Computed values

InGaSbBi (R3m), -1.5% biaxial strain in the (10-10) plane; PBEsol; calculated band gap: 0.00 eV
Pb3Ti2SnO9 (Cm); PBE0; calculated band gap: 4.13 eV
θ-Al2O3 (C2/m); AM05; calculated band gap: 4.44 eV [lab value: band gap 7.4 eV (θ)]
Mg3P2 (Pn-3m), +1.5% biaxial strain in the (111) plane, other dimensions held; HSE06@PBE; calculated band gap: 1.74 eV [lab value: unstrained Mg3P2 (Ia-3): band gap 1.6 eV (approximate value)]
LaScO3 (P3m1), at 16 GPa; HSE06; calculated band gap: 5.24 eV [lab value: LaScO3 (Pnma) at ambient pressure: band gap 6.0 eV (onset of optical conductivity)]
NbSeTe (P63mc), on the lattice of MoSeTe; rev-vdW-DF2; calculated band gap: 0.00 eV
ZrTiO4 (I41/amd); AM05; calculated band gap: 3.45 eV [lab value: ZrTiO4 (alloy, Pbcn): band gap 3.65 eV (diffuse reflectance at room temperature)]
MgZnO2 (R-3m), -3% uniaxial strain along [0001], other dimensions held; GW (G0W0@PBEsol); calculated band gap: 4.88 eV [lab value: MgZnO2 (alloy, P63mc): band gap 4.5 eV (film)]
4H-Si; HSE06; calculated band gap: 1.42 eV [lab value: Si (cubic, Fd-3m): band gap 1.12 eV (298 K)]
MgZnSe2 (P3m1); HSE06@PBE; calculated band gap: 2.77 eV
PbAl2SnO6 (I-42m); PBEsol; calculated band gap: 0.33 eV
Al2SbAs (P-4m2); PBEsol0; calculated band gap: 2.00 eV
MgS2 (R-3m), started as R-3m; PBE; calculated band gap: 0.97 eV
Al2TeS (Fmmm), on the lattice of Ga2TeS; LDA; calculated band gap: 0.00 eV
TiSnO4 (Pnc2), -2.4% uniaxial strain along [010]; PBEsol; calculated band gap: 2.74 eV
La2OSe2 (P2_1/c), -1.6% biaxial strain in the (001) plane; PBEsol; calculated band gap: 2.02 eV